Q: What does r2SCAN+rVV10 give for PuK3Rb3Br8 in R-3m?
A: The cell volume per atom is 39.5 Å³ per atom.

Q: What does r²SCAN give for Cu5Rh4 in I4/mmm?
A: The cell volume per atom is 12.6 Å³ per atom.

Q: What does r²SCAN give for Na2DyBiS4 in P2/m?
A: The cell volume per atom is 23.3 Å³ per atom.

Q: What does r²SCAN give for MnV2Si in Ama2?
A: The cell volume per atom is 12.1 Å³ per atom.

Q: What does r²SCAN give for RuLuH4 in Ama2?
A: The cell volume per atom is 8.5 Å³ per atom.

Task: estimate the r2SCAN+rVV10 result for Bi2Ba2Se5 in Ima2.
Answer: cell volume per atom 34.6 Å³ per atom

Task: estimate the r²SCAN result for Zn2MgRb2S4 in C2/m.
Answer: cell volume per atom 23.5 Å³ per atom

Task: estimate the r²SCAN result for CuEuKH4 in P2_1/m.
Answer: cell volume per atom 15.5 Å³ per atom

Q: What does r²SCAN give for Cu2PdY2 in C2/m?
A: The cell volume per atom is 20.0 Å³ per atom.

Task: estimate the r²SCAN result for Ni2Er7Te2 in Imm2.
Answer: cell volume per atom 25.3 Å³ per atom
When it is measured, the volume is 25.26 Å³/atom (110 K, diffraction).

Task: estimate the r²SCAN result for SrCo2SbN in Cmcm.
Answer: cell volume per atom 16.9 Å³ per atom

Q: What does r²SCAN give for BaBe(AsO4)F in Cc?
A: The cell volume per atom is 13.3 Å³ per atom.

Task: estimate the r2SCAN+rVV10 result for AgPdBaSb2 in P4/nmm.
Answer: cell volume per atom 25.6 Å³ per atom

Task: estimate the r²SCAN result for B2 NaCl.
Answer: cell volume per atom 20.7 Å³ per atom
Experimentally, NaCl (Fm-3m) has a volume of 22.42 Å³/atom (295 K, diffraction).

Q: What does r²SCAN give for K4NaNp3O12 in Im-3m?
A: The cell volume per atom is 15.7 Å³ per atom.

Q: What does r2SCAN+rVV10 give for C6HOF5 in P2_1/c?
A: The cell volume per atom is 10.8 Å³ per atom.
In experiments on it, the volume is 11.60 Å³/atom (130 K, diffraction).

Q: What does r2SCAN+U give for Ho3CeK4O8 in R-3m?
A: The cell volume per atom is 16.3 Å³ per atom.

Task: estimate the r²SCAN result for Pt5MnP in P4/mmm.
Answer: cell volume per atom 15.1 Å³ per atom

Q: What does r2SCAN+rVV10 give for U2LiRb2S6 in C2/m?
A: The cell volume per atom is 28.8 Å³ per atom.

Task: estimate the r2SCAN+rVV10 result for Y3NTe3 in Pnma.
Answer: cell volume per atom 27.4 Å³ per atom

Q: What does r²SCAN give for Pt4Er5 in Pnma?
A: The cell volume per atom is 22.1 Å³ per atom.

Task: estimate the r²SCAN result for Co3Fe3Si2 in R3m.
Answer: cell volume per atom 10.8 Å³ per atom

Q: What does r2SCAN+U give for NbUPbO6 in P-31c?
A: The cell volume per atom is 15.7 Å³ per atom.

Q: What does r²SCAN give for PdNi2Se2 in I4/mmm?
A: The cell volume per atom is 15.7 Å³ per atom.